As measured, BAs (F-43m) has a volume of 13.63 Å³/atom (diffraction). cubic boron arsenide was studied in LDA, where its cell volume per atom equals 13 Å3/atom.
In experiments on K2FeGe3Se8 (P21), the volume is 28.22 Å³/atom (153 K, diffraction). Within r2SCAN+rVV10, K2FeGe3Se8 (space group P21) is found to have a cell volume per atom of 28 Å3/atom.
Measurements on RbBr (Fm-3m) find a volume of 40.65 Å³/atom (diffraction). rock-salt rubidium bromide (space group Fm-3m, #225) was studied in MACE-MPA-0 (a learned potential that was trained on PBE), at its own relaxed structure and not DFT's, where its cell volume per atom equals 43 Å3/atom.
In the lab, NaF (Fm-3m) shows a volume of 12.44 Å³/atom (303 K, diffraction). rock-salt sodium fluoride was studied in MACE-MPA-0 (a learned potential that was trained on PBE), at its own relaxed structure and not DFT's, where its cell volume per atom equals 13 Å3/atom.
When RuP2 (Pnnm) is measured, the volume is 14.42 Å³/atom (diffraction). marcasite-type RuP2 (space group Pnnm) was studied in GGA-PBEsol, where its cell volume per atom equals 14 Å3/atom.
As measured, Cs2ZnGe3Se8 (P212121) has a volume of 30.14 Å³/atom (293 K, diffraction). Within r²SCAN, Cs2ZnGe3Se8 (space group P212121) is found to have a cell volume per atom of 32 Å3/atom.
In experiments on Ba3ClO10P3 (Pca21), the volume is 16.64 Å³/atom (293 K, diffraction). Ba3ClO10P3 (space group Pca21, #29) was studied in PBE0, where its cell volume per atom equals 17 Å3/atom.
C14 Mn2Sc was studied in r2SCAN+D4, where its cell volume per atom equals 17 Å3/atom.
As measured, SrCrO4 (P21/c) has a volume of 14.26 Å³/atom (diffraction). monoclinic strontium chromate was studied in vdW-DF3-opt2, where its cell volume per atom equals 14 Å3/atom.
CoBr2 (cobalt(II) bromide) (space group P-3m1, #164) was studied in GGA-PBE, where its cell volume per atom equals 29 Å3/atom.
Experimentally, AlAs (F-43m) has a volume of 22.67 Å³/atom (diffraction). Within optB88-vdW, zinc-blende aluminum arsenide is found to have a cell volume per atom of 23 Å3/atom.
Measurements on CsAuCl3 (I4/mmm) find a volume of 30.49 Å³/atom (diffraction). Within optB88-vdW, tetragonal CsAuCl3 perovskite (space group I4/mmm) is found to have a cell volume per atom of 30 Å3/atom.
Experimentally, CoP (Pnma) has a volume of 11.66 Å³/atom (diffraction). Within PBE+U, CoP (space group Pnma) is found to have a cell volume per atom of 11 Å3/atom.
Experimentally, HfRh (Pm-3m) has a volume of 16.80 Å³/atom (diffraction). B2 HfRh was studied in rev-vdW-DF2, where its cell volume per atom equals 17 Å3/atom.
cubic perovskite potassium nickel trifluoride was studied in HSE06+D3, where its cell volume per atom equals 13 Å3/atom.
Within AM05, γ-germanium nitride is found to have a cell volume per atom of 10 Å3/atom.
Measurements on CaIrO3 (Cmcm) find a volume of 11.34 Å³/atom (diffraction). Within LDA, CaIrO3 (space group Cmcm) is found to have a cell volume per atom of 11 Å3/atom.
When CaCl2 (Pnnm) is measured, the volume is 28.09 Å³/atom (diffraction). Within r²SCAN, orthorhombic calcium chloride (space group Pnnm, #58) is found to have a cell volume per atom of 28 Å3/atom.
Experimentally, TlAgSe2 (P-31m) has a volume of 28.01 Å³/atom (diffraction). TlAgSe2 (thallium silver selenide) (space group P-31m, #162) was studied in rVV10, where its cell volume per atom equals 30 Å3/atom.
In experiments on ZnO (P63mc), the volume is 11.90 Å³/atom (298 K, diffraction). zincite (zinc oxide) was studied in vdW-DF-cx, where its cell volume per atom equals 12 Å3/atom.
Measurements on ZnAs2 (P21/c) find a volume of 23.29 Å³/atom (diffraction). monoclinic zinc diarsenide was studied in BLYP, where its cell volume per atom equals 26 Å3/atom.
Measurements on MnFe2O4 (Fd-3m) find a volume of 10.96 Å³/atom (diffraction). Within r2SCAN+U, at 300 K with vibrations, spinel manganese ferrite is found to have a cell volume per atom of 11 Å3/atom.
Experiment gives Mo5Si3 (I4/mcm) a volume of 14.17 Å³/atom (diffraction). tetragonal pentamolybdenum trisilicide (space group I4/mcm, #140) was studied in optB88-vdW, where its cell volume per atom equals 14 Å3/atom.
Within B3LYP, OsAl2 (space group I4/mmm) is found to have a cell volume per atom of 14 Å3/atom.